MgCdZnSe2S (P1), P1 order with 50% unlike pairs
functional: r²SCAN
calculated bandgap energy: 2.03 eV

C4H5N3O2 (P1), -1.5% uniaxial strain along [100]
functional: HSE06+D3
calculated bandgap energy: 3.41 eV

SnCuNi3Ca2Si (P3m1), on the lattice of Ca2Ni3CuSiGe
functional: HSE
calculated bandgap energy: 0.00 eV

AlZn2CuTe4 (Aem2)
functional: r2SCAN0
calculated bandgap energy: 2.76 eV

Cd2AuAg3O8 (P-1), -3.6% biaxial strain in the (010) plane
functional: LMBJ
calculated bandgap energy: 1.55 eV

TiHfAsP (P63mc)
functional: revTPSS
calculated bandgap energy: 0.00 eV

magnesium cyanamide (R-3m)
functional: M06-SX
calculated bandgap energy: 5.72 eV

ZrNb2SeTe5 (P3m1)
functional: MGGAC
calculated bandgap energy: 0.00 eV

La3Si2 (P4/mbm), on the lattice of Pu3Si2
functional: rev-vdW-DF2+U
calculated bandgap energy: 0.00 eV

OsCuC5N6O (I4mm)
functional: GGA-PBEsol
remark: doubtful: two programs disagree under PBEsol
calculated bandgap energy: 0.97 eV

germanium diselenide (P41212)
functional: HSE
calculated bandgap energy: 1.87 eV
experiment: GeSe2 (P21/c): band gap = 2.74 eV (at an unstated temperature)

Cd2GeSe4 (P1)
functional: HSE
calculated bandgap energy: 1.17 eV

In2Al2STe3 (P3m1), +2% biaxial strain in the (0001) plane
functional: HSE06+D3
calculated bandgap energy: 0.98 eV

Sn2MgO3 (C2/m), -3% biaxial strain in the (001) plane
functional: LDA
calculated bandgap energy: 1.49 eV

Pd2MoTi3 (P-3m1)
functional: MS2
calculated bandgap energy: 0.00 eV

PbMgZnSe3 (P3m1), on the lattice of PbCdZnSe3
functional: B3LYP
calculated bandgap energy: 2.32 eV

Mg3BeS4 (I-42m)
functional: HSE
calculated bandgap energy: 4.52 eV

CsKNaAs (P-3m1)
functional: HSE
calculated bandgap energy: 0.94 eV

Ba3Mn2FeO9 (P3m1), -1.5% biaxial strain in the (0001) plane
functional: GGA-PBEsol
calculated bandgap energy: 0.00 eV

AlGa5Sb4As2 (Cm)
functional: LDA
calculated bandgap energy: 0.00 eV

InSeO3F (P-1)
functional: GGA-PBEsol
calculated bandgap energy: 3.18 eV

CuMo4Ti (F-43m)
functional: HSE
calculated bandgap energy: 0.00 eV

SiH3F (P21/c), +2.25% shear strain between [001] and [010]
functional: r2SCAN+D3(BJ)
remark: doubtful: the differences between the cells may be largely numerical noise or rounding
calculated bandgap energy: 6.60 eV

GeSi8C (R3m)
functional: GFN1-xTB (tight binding)
calculated bandgap energy: 0.16 eV

SnInCa (P63/mmc), at 2 GPa
functional: r²SCAN
calculated bandgap energy: 0.00 eV

Rh3V (Pm-3m), +2.4% biaxial strain in the (111) plane, other dimensions held
functional: WC
calculated bandgap energy: 0.00 eV

laitakarite (Bi4Se3) (R-3m)
functional: vdW-DF3-opt2
calculated bandgap energy: 0.00 eV

ZrSi5N8 (I-4)
functional: DD-RSH-CAM
calculated bandgap energy: 5.21 eV

Sr2RhCoSi2 (P-4m2)
functional: revTPSS
calculated bandgap energy: 0.00 eV

In2PbC (P63/mmc)
functional: HISS
calculated bandgap energy: 0.00 eV

MgPb2STeSe (Cm)
functional: HSE
calculated bandgap energy: 0.85 eV

C6H5NO3 (P21/m), at 1 GPa
functional: r2SCAN0
calculated bandgap energy: 4.68 eV